First-principles data

PBE+U gives SrMnGe3O9 (P-6c2) a net spin moment of 0.00 Bohr magnetons per atom.

rigid-ion Morse (force field) predicts that the calcium zinc oxide CaZnO2 (P3m1) (under biaxial strain of +2% in the (0001) plane) has a volume per atom of 11.5 Å³ per atom.

r2SCAN gives HfWO5 (Pm) (+1.2% uniaxial strain along [001]) a computed bandgap energy of 1.09 eV.

PET-OMat-S (machine-learned potential) gives Sn2GePb5 (P3m1) (-1.5% uniaxial strain along [0001]) a volume per atom of 38.9 Å³ per atom.

As measured, unstrained LaTa3O9 (perovskite) has a band gap of 3.87 eV. PBE gives the lanthanum tantalum oxide LaTa3O9 (C2/m) (uniaxially strained by +0.8% along [001]) a computed bandgap energy of 2.33 eV.

r2SCAN gives Hf3Zr3Al6C10 (P3m1) (+4.5% biaxial strain in the (11-20) plane, other dimensions held) an avg. NN distance rNN of 2.179 Å, a minimum distance from Zr to its nearest neighbors of 2.338 Å and a longest Zr bond length in the first coordination shell of 2.651 Å.

When unstrained GdCo5 (P6/mmm) is measured, the volume is 14.12 Å³/atom (diffraction). PBE gives CaCu5-type GdCo5 (uniaxially strained by -3% along [0001]) a volume per atom of 13.8 Å³ per atom.

LDA gives CoCuSn2 (Pnnm) a density of states within about 0.2 eV of the Fermi energy of 0.613 states/eV per atom.

When KCrF3 (I4/mcm) at ambient pressure is measured, the volume is 14.69 Å³/atom (diffraction). PBEsol gives KCrF3 (potassium chromium trifluoride) (Pm-3m) (at p = 6 GPa) a volume per atom of 13.1 Å³ per atom.

Experiment gives WS2 (R3m) an optical gap of 2.07 eV (3R). LDA gives 3R-WS2 (R3m) a computed bandgap energy of 0.87 eV.

HSE03 predicts that the lanthanum scandium aluminum oxide La2ScAlO6 (R-3) (at the lattice parameters of Y2ScAlO6) has a computed bandgap energy of 5.97 eV.

PBE predicts that Mn6CBi4 (P6_3/mmc) has a maximum site-projected spin moment of 3.140 μB.

PBE gives a 2D sheet of Bi2Te3 (bismuth(III) telluride) (under an in-plane biaxial strain of +2%) a strain energy of 5.314 meV/atom and a mean normal membrane stress (tension positive) of 1.251 N/m.

MACE-MPA-0 (machine-learned potential) gives the strontium lead selenide SrPbSe2 (R-3m) (at the lattice parameters of CaPbSe2) a minimum optical phonon frequency ω_min at the Γ point (imaginary modes negative) of 61.89 cm^-1.

PBE predicts that the potassium lanthanum tin oxide KLaSn2O6 (Fm-3m) has a theoretical density of 6.164 g/cc, an avg. NN distance rNN of 2.219 Å and an average nearest-neighbor distance at the 6-coordinate Sn site of 2.050 Å.

PBEsol gives AuIn4 (Ccce) a theoretical density of 8.997 g/cc, an avg. NN distance rNN of 2.835 Å, a lattice constant a of 6.272 Å, a lattice constant b of 12.09 Å, a cell parameter along the c axis of 6.388 Å and an average nearest-neighbor distance at the 4-coordinate In site of 2.948 Å.

PBE gives Li3SbTe4 (Fmm2) a volume per atom of 32.8 Å³ per atom.

GFN1-xTB (tight binding) gives the gallium aluminum arsenide Ga3AlAs4 (Pmm2) (+2% biaxial strain in (100), no Poisson relaxation) a minimum optical phonon frequency ω_min at the Γ point (imaginary modes negative) of 58.49 cm^-1.

PBE predicts that SnZn3O4 (Cm) has a volume per atom of 13.9 Å³ per atom.

PBEsol predicts that CuPt-type Ga2AsSb (+3% strain along [0001], no Poisson relaxation) has a strain energy of 8.134 meV/atom and a uniaxial stress (tension positive) of 3.387 GPa.

r2SCAN predicts that Sc2InN3 (P-3m1) (-1% uniaxial strain along [0001]) has a strain energy of 1.350 meV/atom and a uniaxial stress (tension positive) of -3.654 GPa.

PBE+D3(BJ) gives ZrVS3Se (P3m1) (remark: doubtful) a density of states within about 0.2 eV of the Fermi energy of 0.288 states/eV per atom and a spin polarisation of the electronic states near the Fermi level of 66.39 %.

As measured, Mo3P (I-42m) has a volume of 14.46 Å³/atom (173 K, diffraction). r2SCAN predicts that Mo3P (trimolybdenum phosphide) (I-42m) has a volume per atom of 14.5 Å³ per atom.

PBEsol predicts that Lu2AsPO8 (I-4m2) (remark: without LO-TO splitting) has a maximum zone-center phonon frequency (no LO-TO splitting) of 1024 cm^-1.